Computed values

crystal	symmetry	case	measured	method	result
Cu3Au-type TiZn3	-	-	-	LDA (VWN)	mean density of states in a window of roughly ±0.2 eV centred on E_F 0.778 states/eV per atom; average Fermi velocity 3.555 10⁵ m/s
(010)-oriented ZrS2 surface	#14	12.7 Å film	ZrS2 (P-3m1): ionisation energy 6.9 eV (single crystal, (001) face, photoemission threshold)	PBE0@PBE	ionization potential 4.95 eV
InS	-	two-dimensional crystal	-	DFT (PBEsol)	unit-cell parameter a 3.833 Å; mean NN distance 2.514 Å; vertical height h between the lowest and highest atoms 5.156 Å; average nearest-neighbor distance around In (CN = 4) 2.578 Å
(11-20)-oriented Ge5Si2C3 surface	#160	3.5 Å film	-	DFT (PBE)	E_vac − E_F 4.69 eV